Calculated properties

With r2SCAN+D3(BJ)-ATM, we obtain for IrO3 (R-3c) a V/N of 10.6 Å3/atom.
With r²SCAN, we obtain for the As_{Ge} defect (site 1 of 3) in ZrTiNi2Ge4 (P4mm, #99) (1 in 16) a DOS within ~0.4 eV of E_F of 0.657 states/eV per atom.
With PET-MAD-S 1.6 (machine-learned potential), we obtain for a neutral Ga vacancy (next to 1 Ga, 1 Ir and 7 Sc) in Sc3IrGa3 (C2/m) (42-atom cell, from the pure elements) a formation enthalpy of 1.49 eV.
Calculations on the C_{N} defect (site 1 of 3) in HfNb2N3 (P-6m2, #187) (1 in 24) with r²SCAN yield a DOS within ~0.4 eV of E_F of 0.280 states/eV per atom.
Calculations on the (100) surface of CdSnO3 (Pnma) (11.2 Å film) with MACE-MPA-0+D3(BJ) (machine-learned potential) yield a specific surface energy of 1.47 J m-2.
With PBEsol, we obtain for the (110) face of BaAu2 (I41/amd, #141) (7.8 Å film) a calculated bandgap of 0.00 eV.
Calculations on the Cd_{In} defect in Ni3In (Pm-3m, #221) (1 in 8) with PBEsol yield a length of lattice vector a of 3.683 Å, an average nearest-neighbor distance at the 12-coordinate dopant site of 2.607 Å and a ΔV_atom/V_atom of -0.072 %.
Calculations on CuAu5Ag2In6Sn2 (Fmm2, #42) with PET-MAD-S 1.6 (machine-learned potential) yield a V/N of 20.8 Å3/atom.
Calculations on Nb substituting for Ti in TiMnGa4 (P4/mmm) (1 in 4) with r2SCAN+rVV10 yield a ΔE_sub of 0.80 eV.
Experiment gives IrSi (Pnma) a work function of 5.08 eV (photoemission in UHV). Calculations on the (010) surface of IrSi (P21/c) (6.8 Å film) with r2SCAN+SOC yield a workfunction of 4.85 eV.
Calculations on SrCaTe4 (P4/nbm, #125) with TPSS (remark: doubtful: it includes the strain energy of another functional's geometry) yield a formation energy per atom of -1.19 eV atom⁻¹.
Calculations on the V_{C}^0 defect in Hf8C2N3 (C2/m, #12) (26-atom cell, from the pure elements) with LDA (remark: doubtful: it includes the strain energy of another functional's geometry) yield a formation enthalpy of 2.09 eV.